Calculated properties

In experiments on Ag2O (Pn-3m), the band gap is 1.2 eV (approximate value). Within r²SCAN, Ag2O in Imma is found to have a calculated min. direct gap of 1.091 eV. Pb2HgSeTe2 in I4/mmm was studied in AM05, where its density of states within about 0.2 eV of the Fermi energy equals 0.233 states/eV per atom. InLa2Ni4Si3 in P-4m2 (-1.5% uniaxial strain along [100]) was studied in BEEF-vdW, where its calculated E_gap equals 0.00 eV. As measured, HgSe (F-43m) has an electron mass of 0.03 m_e (density-of-states). mercuric selenide in Pnma was studied in HSE06+D3, where its electron band mass equals 0.42 mₑ. C8Pb3Si3 in R3m was studied in PBEsol, where its average volume per atom equals 12.9 Å³/atom. Within HSE06, Co2AgCuAl6 in P3m1 is found to have a calculated E_gap of 0.00 eV. As measured, unstrained Au (Fm-3m) has a band gap of 0 eV (a metal, no gap). fcc gold (-1.5% biaxial strain in the (111) plane) was studied in AM05, where its calculated E_gap equals 0.00 eV. Within r2SCAN+SOC, Ta3V3In2 in I4mm is found to have a density of states within about 0.2 eV of the Fermi energy of 0.671 states/eV per atom. Within LDA, Al9NiRu2Ti4 in P4mm (+3% uniaxial strain along [001]) is found to have a density of states within about 0.4 eV of the Fermi energy of 0.710 states/eV per atom. Al4Ni5W in P4/mmm (+1.5% biaxial strain in the (001) plane) was studied in HSE06, where its density of states within about 0.2 eV of the Fermi energy equals 0.433 states/eV per atom, its E(ε) − E(0) equals 3.106 meV per atom and its ⟨σ∥⟩ (tension positive) equals 2.768 GPa. Within SevenNet-l3i5 (machine-learned potential), CrNb5W4 in P4/mmm is found to have an average volume per atom of 16.8 Å³/atom. Within vdW-DF2, HfPdAg in I4mm is found to have an average volume per atom of 19.4 Å³/atom. Tl2WBr6 in Fm-3m was studied in PET-OMat-S (machine-learned potential), where its frequency of the lowest Γ-point optical mode (negative values denote imaginary frequencies) equals -31.08 cm⁻¹. Within HSE06, InAl5AsSb5 in P3m1 (remark: doubtful: it includes the strain energy of another functional's geometry) is found to have a formation energy per atom of -0.30 eV per atom. Measurements on CrO2 (P42/mnm) find a bulk modulus of 235 GPa (powder, high-pressure X-ray diffraction). Within rev-vdW-DF2, chromium(IV) oxide in R3m (on the lattice of MoO2) (remark: doubtful: the result may have an error that comes from the set-up or the analysis) is found to have a bulk modulus B0 of 37 GPa. Within HSE06, AsMg2O6Y in R3 (R3 order with 46% unlike pairs) is found to have a calculated E_gap of 5.68 eV. CdSe2Te in C2/m was studied in vdW-DF3-opt2, where its average volume per atom equals 26.4 Å³/atom. NbRu3Ta2 in P4/mmm was studied in PBEsol, where its density of states within about 0.2 eV of the Fermi energy equals 0.760 states/eV per atom. C22H25Br2NO2S2Pb in P-1 was studied in HSE06+D3(BJ) (remark: doubtful: the cell isn't fully relaxed), where its calculated min. direct gap equals 2.577 eV and its directionally averaged hole effective mass (harmonic mean) equals 4.244 mₑ. Within PBEsol+DMFT, Au10PdW2Zn3 in Amm2 (-1.5% biaxial strain in the (001) plane) is found to have a largest local d moment surviving at long times in the paramagnet of 0.017 μB, a max. d-shell μ_inst of 0.660 μB and a quasiparticle mass enhancement of 1.002. Within PBEsol, AgCu5 in P-62m is found to have a frequency of the lowest Γ-point optical mode (negative values denote imaginary frequencies) of 102.7 cm⁻¹. Ba3FeSn2O9 in P-3m1 (at 5 GPa) was studied in MS1, where its density of states within about 0.4 eV of the Fermi energy equals 0.090 states/eV per atom, its electron spin polarization in an energy window around EF equals 98.98 % and its largest local spin magnetic moment μ_spin equals 3.448 μB. CuO4Sc2 in I4/mmm was studied in r²SCAN, where its formation energy per atom equals -2.79 eV per atom. Within r²SCAN, Cu2HgO4Si in Pmn21 (-0.75% uniaxial strain along [010]) is found to have a longest Cu bond length in the first coordination shell of 2.192 Å and an average lateral strain of 0.218 %.